First-principles data

Li3Br2I (I4/mmm) was studied in PBEsol, where its calculated smallest direct gap equals 4.505 eV.
chalcopyrite BeGeAs₂ was studied in MS2, where its volume equals 19.7 Å³/atom.
Within PBEsol, Rb₂WO₄ (rubidium tungstate) (Fd3̄m) is found to have a volume of 19.4 Å³/atom. When Rb2WO4 (C2/m) is measured, the volume is 20.38 Å³/atom (diffraction).
Ge₂Mn₃O₈ (P2₁/c) was studied in r2SCAN, where its net moment equals 1.00 μB/atom.
A 2D slab of SnZrS₄ (in-plane uniaxial ε = +2.4%, ⊥ shortest lattice translation, other dimensions kept constant) was studied in r2SCAN, where its mean distance to the nearest neighbour equals 2.560 Å, its height between the outermost atoms equals 2.863 Å, its shortest distance from S to its first shell of neighbours equals 2.558 Å and its longest distance from S to its first shell of neighbours equals 2.654 Å.
Ga3AlP4 (Cm) was studied in PBEsol, where its density equals 3.700 g/cm³, its mean distance to the nearest neighbour equals 2.355 Å, its lattice constant a equals 14.29 Å, its lattice constant b equals 3.841 Å, its lattice constant c equals 6.650 Å and its β of the conventional cell equals 117.7 °.
pyrophanite (manganese(II) titanate) (applied [11̄00]–[112̄0] shear of +3.38%) was studied in PBE, where its mean distance to the nearest neighbour equals 1.928 Å, its shortest distance from Ti to its first shell of neighbours equals 1.883 Å and its longest distance from Ti to its first shell of neighbours equals 2.134 Å.
Within PBE, NiCo₃Si₈ (Pmmm) ([100] axis strained uniaxially by +3%) is found to have a density of states within about 0.4 eV of the Fermi level of 0.284 states/eV per atom, an energy relative to the unstrained cell of 6.956 meV/atom and a uniaxial stress, positive in tension of 6.123 GPa.
Ta₂O₅ (tantala) (Cmmm) ([010] axis strained uniaxially by -1%) was studied in PBE, where its energy relative to the unstrained cell equals 1.232 meV/atom and its uniaxial stress, positive in tension equals -2.635 GPa.
Ge2InBiTe5 (P3m1) was studied in LDA, where its density of states within about 0.2 eV of the Fermi level equals 0.328 states/eV per atom.
Within LDA, Al₅InP₆ (Cm) (remark: doubtful) is found to have a mean electron mass of 0.32 m_e.
cubic STO (-1.5% isotropic strain within the (001) plane) was studied in PBE, where its density equals 5.080 g/cm³, its mean distance to the nearest neighbour equals 2.112 Å, its shortest distance from Ti to its first shell of neighbours equals 1.941 Å, its longest distance from Ti to its first shell of neighbours equals 1.990 Å and its strain normal to the (001) plane equals 0.983 %. Measurements on unstrained SrTiO3 (Pm-3m) find a density of 5.12 g/cm³ (293 K).
Within LDA, BaSnO2 (P4/nmm) is found to have a mean electron mass of 0.88 m_e.
Within r2SCAN, Sc5BN6 (P3m1) is found to have a mean electron mass of 0.35 m_e.
Within HSE06@PBE, AlGaO₃ (R3̄) (under biaxial strain of +1.6% in the (0001) plane, other dimensions fixed) is found to have a calculated band gap of 5.09 eV. Experimentally, AlGaO3 (alloy, R-3c) has a band gap of 6.45 eV (film, XPS energy-loss onset).
PdNi3Si8 (Cmmm) was studied in PET-OMat-S (machine-learned potential), where its volume equals 14.1 Å³/atom.
AlSc₂YN₄ (Cccm) was studied in r2SCAN, where its hole mass (harmonic mean over directions) equals 0.369 m_e and its energy relative to the I4/mmm order equals 29.17 meV/atom.
Within PBEsol, t-zirconium dioxide ([110] axis strained uniaxially by -2%) is found to have a static permittivity of 43.5. In experiments on unstrained ZrO2 (tetragonal, P42/nmc), the static permittivity is 26 (ceramic, 298 K, at 100 kHz).
La2CuTiS6 (Fm-3m) was studied in PBEsol, where its volume equals 19.7 Å³/atom.
Within PBEsol, PdCdLi₂ (Fm3̄m) is found to have a density of states within about 0.2 eV of the Fermi level of 0.318 states/eV per atom.
h-BN (P63/mmc) (-0.75% biaxial strain in the (0001) plane) was studied in GW (G₀W₀@PBE), where its calculated band gap equals 5.01 eV. In experiments on unstrained BN (hexagonal, P63/mmc), the band gap is 6.5 eV (approximate).
ordered Ba₀.₅Sr₀.₅TiO₃ (Fm3̄m) (+0.5% isotropic strain within the (110) plane) was studied in PET-OMat-S+D3(BJ) (machine-learned potential), where its energy relative to the unstrained cell equals 0.708 meV/atom and its mean in-plane stress, positive in tension equals 1.793 GPa.
Ti₄CN₃ (Pm3̄m) (external pressure of 10 GPa) was studied in PET-MAD-S 1.6 (machine-learned potential) (remark: without LO-TO splitting), where its top optical phonon equals 604 cm-1.
Within PET-OMat-S (machine-learned potential), Ga₄In₂Sb₃As₃ (P3m1) is found to have a lowest optical phonon at the zone centre (negative if imaginary) of 27.64 cm⁻¹.
δ-yttrium dihydride was studied in PET-OMAD-S (machine-learned potential), where its volume equals 11.4 Å³/atom. Measurements on it find a volume of 12.02 Å³/atom (diffraction).
ordered Mg₀.₅Cd₀.₂₅Zn₀.₂₅O (P3m1) (external pressure of 1.5 GPa) was studied in PBE+U (remark: doubtful), where its mean electronic relative permittivity equals 4.099.
Within EAM (force field), AgMo (R3̄m) is found to have a shear modulus (Hill average) of 38.68 GPa, a Young's modulus (Hill average) of 105.6 GPa, a Poisson's ratio (Hill average) of 0.365, a longitudinal speed of sound in a polycrystal of 4.327 km/s, a transverse speed of sound in a polycrystal of 1.994 km/s and an elastic Debye temperature of 258.1 K.
Within HSE06, BiMnNa (P4/nmm) is found to have a net moment of 0.00 μB/atom.
Within LDA, ordered Cd₀.₂₅Zn₀.₇₅S₀.₂₅Se₀.₇₅ (R3m) ([11̄00] axis strained uniaxially by -2%) is found to have a mean electron mass of 0.10 m_e.
paraelectric LN (R3̄c) (-1% isotropic strain within the (112̄0) plane) was studied in PBEsol, where its lattice constant a equals 5.153 Å, its lattice constant c equals 13.50 Å, its density equals 4.707 g/cm³, its mean distance to the nearest neighbour equals 1.957 Å, its shortest distance from Nb to its first shell of neighbours equals 1.968 Å and its longest distance from Nb to its first shell of neighbours equals 1.979 Å. In experiments on unstrained LiNbO3 (R-3c), a = 5.138, c = 13.499 Å (diffraction). In experiments on unstrained LiNbO3 (trigonal 3m, R3c), the density is 4.64 g/cm³ (single crystal).
HfZrO4 (I41/a) was studied in PBEsol, where its density equals 8.438 g/cm³, its mean distance to the nearest neighbour equals 2.060 Å, its lattice constant a equals 5.048 Å, its lattice constant c equals 10.31 Å and its shortest distance from Zr to another atom equals 2.078 Å.
CuAsCl4 (C2/m) was studied in LDA (remark: without LO-TO splitting), where its top optical phonon equals 292 cm-1.